Computed values

Q: What does r2SCAN give for triclinic PdAuF₅ (P1̄)?
A: The field gradient Vzz (Au) is -17.6 ×10²¹ V/m², the field gradient's asymmetry (Au) is 0.10, the quadrupole coupling size (Au) is 233 MHz and the highest NQR line (Au) is 117 MHz.

Task: estimate the r2SCAN result for Ca2RhIrZn (Imm2).
Answer: field gradient Vzz (Ir) 20.6 ×10²¹ V/m², field gradient's asymmetry (Ir) 0.91, quadrupole coupling size (Ir) 406 MHz and highest NQR line (Ir) 230 MHz

Task: estimate the r2SCAN result for orthorhombic IrAsSe (Pca2₁).
Answer: field gradient Vzz (Ir) -6.01 ×10²¹ V/m², field gradient's asymmetry (Ir) 0.22, quadrupole coupling size (Ir) 119 MHz and highest NQR line (Ir) 59.8 MHz

Q: What does r2SCAN give for Rb2IrBr2F4 (I4/mmm)?
A: The sizes of spin moments (with spin-orbit coupling, Ir) is 0.27 μB and the net spin moment (with spin-orbit coupling) is 0.47 μB per formula unit.

Q: What does r²SCAN+SOC give for rhombohedral ordered MnFe₂Ge₀.₅Si₀.₅ (R3̄m)?
A: The orbital moments (spins along a, Mn) is 0.013 μB and the orbital moments (spins along [0.50 1 0.10], Mn) is 0.011 μB.

Task: estimate the r²SCAN+rVV10 result for Ba4AuAsI2 (P2/m).
Answer: nearest neighbours (Ba–Au) 3.23 Å, nearest neighbours (Ba–As) 3.24 Å and nearest neighbours (Ba–I) 3.63 Å

Q: What does r2SCAN give for monoclinic La₃CoGa₂ (C2/c)?
A: The quadrupole coupling size (Ga) is 17.0 MHz and the highest NQR line (Ga) is 8.97 MHz.

Task: estimate the r2SCAN result for a neutral Nb vacancy in Nb2Rh4Zn3 (C2/m) (Nb-rich) (remark: ends as Zn on Nb's site beside a vacancy of Zn).
Answer: change of net moment 0.0 μB

Task: estimate the r²SCAN+rVV10 shifted to the HSE06 gap result for orthorhombic IrSI (Pmmn).
Answer: direct absorption at 589 nm 28 per μm

Task: estimate the r²SCAN with HSE06 band edges result for Si on V's site in wolframite-type InVO4 (P2/c) (in the growth that favours it most).
Answer: formation energy with Fermi level at valence band top (charge 0) 2.46 eV and formation energy with Fermi level at valence band top (charge -1) 3.42 eV

Q: What does r²SCAN+SOC give for orthorhombic Co₃Rh₂ (Immm)?
A: The orbital moments (spins along b, Rh) is 0.056 μB and the orbital moments (spins along c, Rh) is 0.066 μB.

Measurements on Ti5Si3 (P63/mcm) find a formation enthalpy of -0.7512 eV/atom (298 K).
Task: estimate the r²SCAN0 result for hexagonal pentatitanium trisilicide (P6₃/mcm).
Answer: formation energy -0.8 eV per atom

Q: What does r²SCAN shifted to the HSE06 gap give for Ag2RhV2Se6 (P-1)?
A: The calculated onset above band gap is 0.72 eV, the onset of direct absorption at 10 per μm is 2.07 eV, the direct absorption at 589 nm is 11 per μm and the efficiency of an ideal solar cell 0.5 μm thick by direct absorption is 12.2 %.

Task: estimate the r²SCAN+U+rVV10 result for monoclinic titanium difluoride (Pc).
Answer: electron mass (along c) 1.1 m_e and electron mass (along b) 2.3 m_e

Task: estimate the r2SCAN result for hexagonal CaPt (P6₃/mmc).
Answer: field gradient Vzz (Pt) -38.6 ×10²¹ V/m² and field gradient's asymmetry (Pt) 0.00

Q: What does revPBE+D3 give for trigonal titanium dibromide (P3̄m1)?
A: The volume is 22 Å³ per atom.

Q: What does r²SCAN+SOC give for tetragonal ordered Zr₀.₅Ti₁.₅Fe (P4/mmm)?
A: The orbital moments (spins along c, Fe) is 0.027 μB and the orbital moments (spins along a, Fe) is 0.029 μB.

Q: What does r²SCAN+SOC give for electrons in BaMgS2 (Pmmn)?
A: The highest power factor over relaxation time (with a coefficient of at least 100 microvolt per K, 600 K) is 9.1 ×10¹⁰ W/(m K² s).

Q: What does r2SCAN give for orthorhombic Y₄AuTe (Pnma)?
A: The field gradient Vzz (Au) is -19.1 ×10²¹ V/m², the field gradient's asymmetry (Au) is 0.76, the quadrupole coupling size (Au) is 252 MHz and the highest NQR line (Au) is 138 MHz.

Task: estimate the r2SCAN result for orthorhombic calcium diselenite (Pbcn) (calculated at 300 K).
Answer: frequency below which heat is carried (50%) 45 cm-1

Task: estimate the r2SCAN result for Ta2Ir2Au (P4/mbm).
Answer: quadrupole coupling size (Ir) 118 MHz, highest NQR line (Ir) 59.2 MHz, field gradient Vzz (Au) 15.6 ×10²¹ V/m², field gradient's asymmetry (Au) 0.00, quadrupole coupling size (Au) 207 MHz and highest NQR line (Au) 103 MHz

Task: estimate the r2SCAN result for tetragonal lanthanum platinum borocarbide (I4/mmm).
Answer: field gradient Vzz (Pt) 21.7 ×10²¹ V/m² and field gradient's asymmetry (Pt) 0.00

Task: estimate the r²SCAN+SOC result for orthorhombic TaMnCo (Imma).
Answer: orbital moments (spins along b, Mn) 0.005 μB, orbital moments (spins along c, Ta) -0.038 μB, orbital moments (spins along c, Mn) 0.004 μB and orbital moments (spins along c, Co) 0.100 μB

Q: What does r²SCAN with HSE06 band edges give for Cl(O) in hexagonal Sn₅W₈O₂₂ (P6₃/m) (2a site, fractional coordinates 0, 0, 0.25, growth limit where the defect forms most readily) (remark: further charges may be stable)?
A: The formation energy with Fermi level in mid gap is 0.71 eV.

Task: estimate the r2SCAN result for hexagonal BaPt₂Zn₃ (P6/mmm).
Answer: field gradient Vzz (Pt) -0.67 ×10²¹ V/m² and field gradient's asymmetry (Pt) 0.00

In the lab, SrTiN2 (P4/nmm) shows a band gap of 1.63 eV (polycrystal, optical absorption edge).
Q: What does GW (G₀W₀@r²SCAN) give for tetragonal SrTiN₂ (P4/nmm)?
A: The calculated band gap is 1.9 eV.

Q: What does r2SCAN give for diamond(110) contacted by Ga?
A: The interface energy is 3.51 J/m².

Task: estimate the r²SCAN+SOC result for holes in orthorhombic LiLaGe₂ (Pnma) (remark: The undoped crystal's own electrons and holes change the coefficient by 10 μV/K or more up to 10²¹ per cm³ at 300 K, up to 10²¹ at 600 K and up to 10²¹ at 900 K, and the second set's often at heavier doping and lower temperature too. Those values, of which some even have their sign reversed, hang on the overlap, and on giving electrons and holes the same relaxation time. r2SCAN can close a real gap. HSE06 gives these bands no gap).
Answer: Seebeck coefficient at 900 K (doping 1e+18 per cm³) -6 μV/K, Seebeck coefficient at 900 K (doping 1e+19 per cm³) -6 μV/K and Seebeck coefficient at 900 K (doping 1e+21 per cm³) -5 μV/K

Task: estimate the r²SCAN with HSE06 band edges result for W(Ta) in natrotantite (Na₂Ta₄O₁₁) (Wyckoff position 6b at (0, 0, 0)).
Answer: transition level above valence band (-2/-3) 4.63 eV and transition level below conduction band (-2/-3) 0.38 eV

Q: What does r²SCAN+rVV10 give for tetragonal C₈H₄CuN₄NiS₄ (P4₂/mmc) (calculated at 300 K)?
A: The lattice thermal conductivity (c) is 1.2 W/(m K).

Task: estimate the r²SCAN+rVV10 result for orthorhombic Cs₄Os₂OCl₁₀ (Pbca).
Answer: quadrupole coupling size (O) 0.144 MHz and highest NQR line (O) 0.038 MHz

Q: What does r2SCAN give for VFeRuIr (Pmmm)?
A: The field gradient Vzz (Ir) is 16.0 ×10²¹ V/m² and the field gradient's asymmetry (Ir) is 0.31.